Compound  Space group  System  Theory  Result  experiment
Ag2 Na1  Fd-3m  -  PBEsol  average DOS within approximately ±0.2 eV of the Fermi level 0.276 states/eV per atom; VRH shear modulus G 28.16 GPa; Young's modulus E in the Hill approximation 72.78 GPa; elastic stiffness constant C11 86.02 GPa; elastic stiffness constant C12 44.53 GPa; elastic stiffness constant C44 34.56 GPa  -
rock-salt ScS  Fm-3m  -  r2SCAN  average DOS within approximately ±0.2 eV of the Fermi level 0.518 states/eV per atom; avg. Fermi velocity v_F 7.482 10⁵ m/s  -
C2 Mo1 Ti1  R-3m  lattice parameters set to MoVC2 values  SCAN  average DOS within approximately ±0.2 eV of the Fermi level 0.299 states/eV per atom; avg. Fermi velocity v_F 5.824 10⁵ m/s  -
rock-salt titanium(III) nitride  Fm-3m  under an applied pressure of 7.5 GPa  PBE  average DOS within approximately ±0.2 eV of the Fermi level 0.413 states/eV per atom; avg. Fermi velocity v_F 7.165 10⁵ m/s  -
C1 Ru1 Ti1 W1  P63mc  -  PW91  average DOS within approximately ±0.2 eV of the Fermi level 0.679 states/eV per atom  -
Ge1 Si1 W1  P4/nmm  -  WC  average DOS within approximately ±0.2 eV of the Fermi level 0.169 states/eV per atom  -
ε-hafnium(II) hydride  I4/mmm  -  PBEsol  average DOS within approximately ±0.2 eV of the Fermi level 0.167 states/eV per atom; avg. Fermi velocity v_F 5.184 10⁵ m/s; VRH shear modulus G 34.81 GPa; Young's modulus E in the Hill approximation 97.26 GPa; elastic stiffness constant C11 257.7 GPa; elastic stiffness constant C12 114.4 GPa  -
C2 Hf1 Ta1  R-3m  -  PBEsol  average DOS within approximately ±0.2 eV of the Fermi level 0.276 states/eV per atom; avg. Fermi velocity v_F 7.480 10⁵ m/s; VRH shear modulus G 221.3 GPa; Young's modulus E in the Hill approximation 533.2 GPa; elastic stiffness constant C11 585.5 GPa; elastic stiffness constant C12 142.3 GPa  C2 Hf1 Ta1 (alloy, Fm-3m): Young's modulus = 559.3 GPa
Li2RhGa  F-43m  -  SCAN  average DOS within approximately ±0.2 eV of the Fermi level 0.307 states/eV per atom; avg. Fermi velocity v_F 8.317 10⁵ m/s  -
hexagonal close-packed titanium  -  (0001) plane strained biaxially by +0.8%  AM05  average DOS within approximately ±0.2 eV of the Fermi level 1.087 states/eV per atom; avg. Fermi velocity v_F 2.710 10⁵ m/s; Drude plasma energy ħω_p averaged over directions 3.943 eV; bare in-plane plasma frequency ω_p,ab 3.952 eV; unscreened plasma frequency along c 3.925 eV; bulk resistivity × MFP, directional mean 11.30 10⁻¹⁶ Ω m²  unstrained Ti (P63/mmc): plasma energy = 2.52 eV (Drude fit by eye to infrared optical constants)
RuIrGeV  P4mm  -  PBE  average DOS within approximately ±0.2 eV of the Fermi level 0.843 states/eV per atom; avg. Fermi velocity v_F 3.751 10⁵ m/s  -
La1 Ru2  P6/mmm  -  r2SCAN  average DOS within approximately ±0.2 eV of the Fermi level 0.999 states/eV per atom; avg. Fermi velocity v_F 3.470 10⁵ m/s; Drude plasma energy ħω_p averaged over directions 4.236 eV; bare in-plane plasma frequency ω_p,ab 4.860 eV; unscreened plasma frequency along c 2.566 eV; bulk resistivity × MFP, directional mean 12.91 10⁻¹⁶ Ω m²  -